Compound	Symmetry	System	Theory	Calculated Eg [eV]	lab value
Mg2SnSe6S	-	atomically thin sheet	HSE06	2.40	-
cubic BaCl2	Fm-3m	+1% uniaxial strain along [001]	GW (G0W0 from PBE)	7.77	-
InI	-	atomically thin sheet, in-plane strain: -0.8%, biaxial	PBEsol	1.89	-
Nb3W3Co6Ni	Cm, No. 8	-	r2SCAN	0.00	-
GeSi6C	Pm, No. 6	uniaxially strained by +2.4% along [010]	LDA	0.00	-
ordered Al0.5Ga0.5CuO2	P-3m1, No. 164	-	PBEsol	1.37	Al0.5Ga0.5CuO2 (alloy, R-3m): band gap 2.84 eV (optical absorption)
NaMnBi	P4/nmm, No. 129	-	HSE06	1.11	-
Ba2Bi2O5	P21/c, No. 14	+2.4% biaxial strain parallel to (001), zero out-of-plane strain	BLYP	2.04	-
cubic SrF2	Fm-3m, No. 225	-	HSE03	8.82	-
wurtzite CdS	-	uniaxially strained by +1% along [11-20]	PBE0@PBE	2.83	unstrained CdS (P63mc): band gap 2.4 eV (295 K)
Li2SnMoO6	R-3, No. 148	(0001) biaxial strain, ε = -4.5%	HSE06	3.75	-
4H-SiC	-	+2% biaxial strain parallel to (11-20), zero out-of-plane strain	PBE0@PBE	3.64	unstrained SiC (4H, P63mc): band gap 3.26 eV (indirect)
BaBrI	F-43m, No. 216	-	PBE	4.09	BaBrI (Pnma): optical gap 5.35 eV (exciton peak in VUV luminescence excitation spectrum)
MgZnPI	P3m1, No. 156	+1.6% biaxial strain parallel to (0001), zero out-of-plane strain	PBEsol	0.72	-
Mg2AsI	R3m, No. 160	-	WC	0.64	-
ordered Pt2Ge0.25Si0.75	P2/m, No. 10	+1% biaxial strain parallel to (001), zero out-of-plane strain	LDA	0.00	-
FeAuNi2	R-3m, No. 166	-	PBE	0.00	-
Hf2ZrSe6	P-3m1, No. 164	(0001) biaxial strain, ε = -1.2%	PBE0	1.32	-
Bi2Se2Te	I-4m2	-	RPBE	0.21	Bi2Se2Te (alloy, R-3m): band gap 0.25 eV (ARPES at 10-80 K)
ordered Ge0.25Si0.75O2	C2, No. 5	-	LDA	4.84	-
AuAg4In3	P-6m2, No. 187	-	r2SCAN	0.00	-
AuCuSn2	Pmma, No. 51	uniaxially strained by +3% along [010]	r2SCAN	0.00	-
MgCd2S3	P63mc, No. 186	(10-10) biaxial strain, ε = +1%	PBE	1.51	-
Mn2BiCl	P-6m2, No. 187	-	RPBE	0.42	-
ordered In0.75Ga0.25Se0.75S0.25	P3m1, No. 156	(0001) biaxial strain, ε = -3%	LDA	0.90	-
ordered W0.75Mo0.25SeTe	Cm, No. 8	(100) biaxial strain, ε = +1.6%	rSCAN	0.56	-
Mg2TiGeO6	R3, No. 146	-	HSE06	4.82	-
RbTlBi2O4	C2, No. 5	uniaxially strained by -1% along [100]	HSE06@PBE	3.12	-
alpha-GaAsO4	P3121, No. 152	(11-20) biaxial strain, ε = +3%	PBE	2.95	-
Sn2GeTe3	P-3m1, No. 164	[1-100]–[0001] shear strain: +1.2%	PBEsol	0.00	-
ordered K0.5Li0.5NbO3	R32, No. 155	-	PBE	1.97	-
La2ZrN2S2	P-6m2, No. 187	-	PBE	0.39	-